DFT results

With r²SCAN, we obtain for CaF2-type nickel disilicide (-1.6% equibiaxial strain in (110)) a mean density of states in a window of roughly ±0.2 eV centred on E_F of 0.264 states/eV per atom and an average electron speed at the Fermi level of 6.482 10⁵ m/s.
With LDA, we obtain for the Ir-Cu-Al compound IrCu₂Al₃ in Fmm2 (P = 1.5 GPa) a mean density of states in a window of roughly ±0.2 eV centred on E_F of 0.328 states/eV per atom.
With r²SCAN, we obtain for Ga₃SbS₄ in I4/mmm a mean density of states in a window of roughly ±0.2 eV centred on E_F of 0.422 states/eV per atom.
With r²SCAN, we obtain for HfZr2Nb2N5 in R3m (on the lattice of HfTi2Nb2N5) a mean density of states in a window of roughly ±0.2 eV centred on E_F of 0.311 states/eV per atom.
With vdW-DF-C09, we obtain for ordered Sn₁.₅Ge₀.₅C in Imm2 a mean density of states in a window of roughly ±0.2 eV centred on E_F of 0.078 states/eV per atom.
With PBE, we obtain for Co4GeTi in P-6m2 a mean density of states in a window of roughly ±0.2 eV centred on E_F of 1.050 states/eV per atom, a spin polarization ratio near the Fermi energy of -16.06 % and a maximum site-projected spin moment of 0.444 Bohr magnetons.
Calculations on the K-Mg-Ga compound K₂Mg₃Ga₃ in R3m with PBEsol yield a mean density of states in a window of roughly ±0.2 eV centred on E_F of 0.307 states/eV per atom.
Calculations on the Co-Ag-Sn compound Co₃Ag₃Sn₂ in Pmm2 (+1% equibiaxial strain in (100)) with PBE yield a mean density of states in a window of roughly ±0.2 eV centred on E_F of 1.022 states/eV per atom, a spin polarization ratio near the Fermi energy of -66.63 %, a strain energy of 0.912 meV atom⁻¹ and a mean biaxial stress (tension positive) of 0.982 GPa.
Calculations on Fe3Pd2 in I4/mmm with LDA (VWN) yield a mean density of states in a window of roughly ±0.2 eV centred on E_F of 0.828 states/eV per atom, a spin polarization ratio near the Fermi energy of -62.45 % and a maximum site-projected spin moment of 2.832 Bohr magnetons.
With PBEsol, we obtain for TaPtSi₂ (tantalum platinum silicide) in Pmn2₁ a mean density of states in a window of roughly ±0.2 eV centred on E_F of 0.648 states/eV per atom.
Calculations on gamma′-TaCo₃ (-3% equibiaxial strain in (111)) with PBEsol yield a mean density of states in a window of roughly ±0.2 eV centred on E_F of 0.936 states/eV per atom, an average electron speed at the Fermi level of 2.661 10⁵ m/s and a mean biaxial stress (tension positive) of -20.95 GPa.
With PBE, we obtain for WAl₂B₂ (tungsten aluminum boride) in Imm2 (fixed CrAl₂B₂ cell) (remark: doubtful) a mean density of states in a window of roughly ±0.2 eV centred on E_F of 0.089 states/eV per atom.
Calculations on a nanosheet of VOBr (vanadium(III) oxide bromide) (uniaxial Δa/a_0 = +2%, with a the shortest lattice vector) with PBEsol yield a mean density of states in a window of roughly ±0.2 eV centred on E_F of 0.774 states/eV per atom, a spin polarization ratio near the Fermi energy of 100 % and a maximum site-projected spin moment of 1.839 Bohr magnetons.
With PBE, we obtain for a sheet of TaSnS4 (+2.4% biaxial strain in its plane) a mean density of states in a window of roughly ±0.2 eV centred on E_F of 0.406 states/eV per atom and a mean in-plane 2D stress (positive = tensile) of 1.616 N/m.
With LDA, we obtain for Nb₂WGe₆ (niobium tungsten germanide) in C222 a mean density of states in a window of roughly ±0.2 eV centred on E_F of 0.316 states/eV per atom.
Calculations on HfPdCo₂Si₄ (hafnium palladium cobalt silicide) in Pm (P = 8 GPa) with PBE yield a mean density of states in a window of roughly ±0.2 eV centred on E_F of 0.393 states/eV per atom.
Calculations on the Zr-Pt compound ZrPt in Cmcm with PBEsol yield a mean density of states in a window of roughly ±0.2 eV centred on E_F of 0.440 states/eV per atom, an average electron speed at the Fermi level of 4.326 10⁵ m/s, a Drude plasma energy ħω_p averaged over directions of 3.784 eV and a direction-averaged ρλ of 18.42 10⁻¹⁶ Ω m².
Calculations on AlB2-type CaSi2 in P6/mmm with LDA yield a mean density of states in a window of roughly ±0.2 eV centred on E_F of 0.509 states/eV per atom and an average electron speed at the Fermi level of 6.792 10⁵ m/s.
Calculations on Ti2V2Mn2FeCo in P4mm (+2% uniaxial strain along [001]) with PBEsol yield a mean density of states in a window of roughly ±0.2 eV centred on E_F of 0.636 states/eV per atom, a spin polarization ratio near the Fermi energy of 29.53 %, a maximum site-projected spin moment of 0.578 Bohr magnetons, a strain energy of 4.465 meV atom⁻¹ and an applied uniaxial stress (σ > 0 for tension) of 6.118 GPa.
With PW91, we obtain for PtNiGe₂ (platinum nickel germanide) in P2₁/m (+1.5% equibiaxial strain in (001)) a mean density of states in a window of roughly ±0.2 eV centred on E_F of 0.333 states/eV per atom.
Calculations on BaLaSi₄ (barium lanthanum silicide) in P2/m with PBEsol yield a mean density of states in a window of roughly ±0.2 eV centred on E_F of 0.494 states/eV per atom.
Calculations on Cu₂Tl₂SSe₃ in C2 with PBE+D3(BJ) (remark: doubtful) yield a mean density of states in a window of roughly ±0.2 eV centred on E_F of 0.077 states/eV per atom.
With PBEsol, we obtain for A15 Nb3Pt in Pm-3n a mean density of states in a window of roughly ±0.2 eV centred on E_F of 1.207 states/eV per atom.
With r²SCAN, we obtain for L12 HfRh₃ (P = 4 GPa) a mean density of states in a window of roughly ±0.2 eV centred on E_F of 0.769 states/eV per atom, an average electron speed at the Fermi level of 4.801 10⁵ m/s and a melting point of 2371 K. Experiment gives HfRh3 (Pm-3m) at ambient pressure a melting point of 2278 K (quoted from Okamoto's review of the experimental Hf-Rh phase diagram).